DFT results

| Compound | Symmetry | Case | experimental value | Functional | Remark | Highest-frequency Γ mode without LO–TO splitting [cm^-1] |
|---|---|---|---|---|---|---|
| Ga1 Hg1 P2 Zn1 | P2/m | - | - | PET-OMAD-S (machine-learned potential) | without LO-TO splitting | 390 |
| cubic thallium monoiodide | Pm-3m | - | zone-centre TO phonon 53 cm⁻¹ (CsCl type, infrared absorption) | LDA | without LO-TO splitting | 37 |
| Ba2PbSnO6 | P4/mmm | - | - | MACE-MPA-0 (machine-learned potential) | without LO-TO splitting | 608 |
| ordered Hf0.5Zr0.5N | P4/mmm | +2% uniaxial strain along [100], other dimensions held | - | r²SCAN | without LO-TO splitting | 508 |
| Pb3 S2 Se1 | Immm | +1.5% uniaxial strain along [100] | - | optB88-vdW | without LO-TO splitting | 189 |
| As1 B4 P2 Sb1 | Pmm2 | - | - | r²SCAN | without LO-TO splitting | 741 |
| Ag3 In1 | P-3m1 | -1.2% biaxial strain in the (0001) plane | - | GGA-PBEsol | without LO-TO splitting | 169 |
| ordered InSb0.75P0.25 | P-43m | - | - | LDA | without LO-TO splitting | 281 |
| silicon(IV) oxide (SiO2) | Pna21 | - | SiO2 (rutile (stishovite), P42/mnm): highest zone-centre phonon 967 cm⁻¹ (Raman scattering) | BKS (force field) | doubtful: it relaxed to a cell whose proportions differ from the given one's by over 8%; without LO-TO splitting | 1269 |
| Bi1 Ca2 Nb1 O6 | Pmm2 | - | - | SevenNet-l3i5 (machine-learned potential) | without LO-TO splitting | 796 |
| Cd1 Hg1 S3 Zn1 | P3m1 | - | - | PBE+D3(BJ) | without LO-TO splitting | 323 |
| rutile-type zinc(II) fluoride | - | - | highest zone-centre phonon 522 cm⁻¹ (rutile, single crystal, B2g mode) | PET-OMAD-S (machine-learned potential) | without LO-TO splitting | 502 |